Computed values

Cu₃TaTe₂Se₂ [Cmm2, No. 35] by r²SCAN, without spin-orbit coupling, over all directions → me* 1.05 m_0
LaAu₄In [F4̄3m, No. 216] by DFT-r2SCAN → heat of formation -0.52 eV/atom
MnTaO₄ [P1̄, No. 2] by DFT-HSE06 (remark: with a line 87% as strong at 472 cm⁻¹) → ν (strongest IR line, HSE06) 539 cm^-1
Y₂Ir₂Sn [Immm, No. 71] by r²SCAN+rVV10 → magnetic moment per atom 0.00 μ_B/atom
SrAg4Si2 [Cmmm] by DFT-r2SCAN → r2SCAN electron-phonon resistivity at 300 K in the lowest-resistivity direction, including any SOC correction 11.52 μΩ-cm
orthorhombic CaBi₂Nb₂O₉ by DD-r²SCANH with spin-orbit coupling → DD-r2SCANH minimum direct gap minus fundamental gap 0.00 eV
Ba₇SiN₆ [Pbcn, No. 60] by DFT-r2SCAN → heat of formation -0.80 eV/atom
K2CdGeS4 [I-42m] by HSE06, with r²SCAN's spin-orbit correction → computed band gap energy Eg of the photodiode material 3.71 eV
Ti₉O₂N₄ [P3̄c1, No. 165] by DFT-r2SCAN → magnetic moment per atom 0.00 μ_B/atom
Zn₃BeS₄ [I4̄2m, No. 121], temperature: 300 by DFT-HSE06 → lattice thermal cond. κ_latt ∥ c (T = 300 K, HSE06, Boltzmann eq.) 19.65 W/m·K
Ba₂MnO₃ [C2/c, No. 15] by DFT-HSE06 → computed smallest direct gap 3.28 eV
Hf₃Ti₂Al₃(101̄1) slab [P6₃/mcm, No. 193] by DFT-r2SCAN → work function φ 3.78 eV
MgZn₂Se₃ [Imm2, No. 44], temperature: 300 by Boltzmann equation in PET-MAD, on a structure that the potential relaxed and DFT didn't → proportion of lattice thermal conductivity due to interband phonon tunnelling at 300 K (Boltzmann transport, machine-learned interatomic potential) 0.63 %, proportion of heat-carrying phonon scattering due to 4-phonon interactions at 300 K (Peierls-Boltzmann equation, machine-learning force field) 14.1 %, Λ50 at 300 K (phonon BTE, MLIP) 157.7 nm, a-axis lattice thermal conductivity at 300 K (BTE, machine-learned potential) 14.21 W/m·K, b-axis lattice thermal conductivity at 300 K (machine-learned interatomic potential, phonon BTE) 15.82 W/m·K, κL,c(300 K) from MLIP + phonon BTE 14.62 W/m·K; vs experiment: MgZn2Se3 (alloy, P63mc): thermal conductivity 2.287 W/(m K) (295 K, photopyroelectric calorimetry)
CoAl₆(112) slab [Cmcm, No. 63], nonmagnetic calculation by r²SCAN+rVV10 (remark: perhaps lowered by a distortion) → specific surface energy 1.22 J/m²
MgCdZn2S4 [I-4] by TASK → computed smallest vertical gap minus fundamental gap at the TASK level 0.00 eV
In₂AlN₃ [Cmc2₁, No. 36] by r²SCANh → ε(0) 10.5